Calculated properties

With PBEsol, we obtain for Hf₂PtNiGe₂ in P4̄m2, no. 115 ((001) biaxial strain, ε = +2%) an energy relative to the unstrained cell of 9.854 meV/atom and a mean in-plane stress, positive in tension of 4.474 GPa.

Measurements on MgSiO3 (R-3) find a volume of 8.75 Å³/atom (diffraction). With PBE, we obtain for magnesium metasilicate ilmenite a volume of 9 Å³/atom.

Calculations on AgRu₃ in Pm3̄m, no. 221 with r2SCAN yield a density of states within about 0.2 eV of the Fermi level of 0.810 states/eV per atom, a mean Fermi velocity of 4.986 10⁵ m/s, a spin polarisation near the Fermi level of -3.51 % and a largest spin moment on one atom of 1.256 μB.

With PET-MAD-S 1.6 (machine-learned potential), we obtain for In3BP2As2 in Cm a lowest optical phonon at the zone centre (negative if imaginary) of 47.54 cm⁻¹.

With PBE, we obtain for IrNi₂Cu in P4/mmm, no. 123 a density of 12.73 g/cm³ and a mean distance to the nearest neighbour of 2.577 Å.

With PBE, we obtain for MnCuZnAl in P4mm, no. 99 (shear strain of +3.38% between the [100] and [001] directions) a calculated band gap of 0.0 eV.

Measurements on Se (P3121) find a bulk modulus of 7.9 GPa (hexagonal, piston displacement). With PBEsol, we obtain for Se in P3121 a bulk modulus of 29 GPa.

Calculations on InBN₂ in R3m, no. 160 with PET-OMat-S (machine-learned potential) (remark: without LO-TO splitting) yield a highest zone-center phonon frequency of 1141 cm-1.

With PBE, we obtain for In₅GaN₆ in Pmm2, no. 25 ((001) biaxial strain, ε = +4.5%) an energy relative to the unstrained cell of 24.51 meV/atom and a mean in-plane stress, positive in tension of 5.499 GPa.

With PBEsol, we obtain for TaNb4N5 in P-6m2 a lattice constant a of 2.932 Å, a lattice constant c of 14.30 Å, a density of 9.710 g/cm³ and a mean distance to the nearest neighbour of 2.214 Å.

Calculations on Li₂NbBiO₆ in R3̄, no. 148 ((0001) biaxial strain, ε = +0.8%) with PBEsol yield a lattice constant a of 5.252 Å, a lattice constant c of 14.21 Å, a density of 6.042 g/cm³, a mean distance to the nearest neighbour of 1.984 Å, a shortest distance from Li to its first shell of neighbours of 1.968 Å and a longest distance from Li to its first shell of neighbours of 1.968 Å.

With PBE, we obtain for Mn4AuZn3 in P4/mmm (+1% uniaxial strain along [100]) a lattice constant c of 12.13 Å, a density of 8.754 g/cm³, a mean distance to the nearest neighbour of 2.647 Å, a shortest distance from Mn to its first shell of neighbours of 2.619 Å, a longest distance from Mn to its first shell of neighbours of 3.351 Å and a mean transverse strain of -0.467 %.